How well do first-principles methods describe Dy-211 (BaDy2CuO5)?

Volume
- calculated, HSE: 13.62 Å³/atom
- calculated, GGA-PBEsol: 13.36 Å³/atom
- calculated, RPBE: 14.5 Å³/atom
- calculated, PBE0: 13.62 Å³/atom
- calculated, DFT-LDA: 12.93 Å³/atom
- calculated, r²SCANh: 13.55 Å³/atom
- calculated, revPBE+D3: 13.66 Å³/atom
- calculated, BLYP: 14.61 Å³/atom
- calculated, r²SCAN: 13.62 Å³/atom
- calculated, HSE06+D3: 13.16 Å³/atom
- calculated, GGA-PBE: 14.01 Å³/atom
- calculated, r²SCAN+D3: 13.47 Å³/atom
- calculated, PBE+D3: 13.64 Å³/atom
- calculated, r²SCAN+rVV10: 13.45 Å³/atom
- expt.: 13.81 Å³/atom (diffraction)
- expt.: 13.73 Å³/atom (diffraction)

Static dielectric constant
- calculated, r²SCAN and PBEsol+U: 18.3
- calculated, r²SCAN+D4, with PBEsol+U's ε∞: 18
- calculated, GGA-PBEsol: 21.1
- calculated, revPBE+D3: 20.6
- calculated, revPBE: 24.5
- calculated, r²SCAN+D3, with PBEsol+U's ε∞: 17.7
- calculated, BLYP: 24.5
- calculated, RPBE: 25.3
- calculated, DFT-LDA: 21.3
- calculated, PBE+D3: 20.8
- expt.: 14.9 (ceramic, microwave frequency)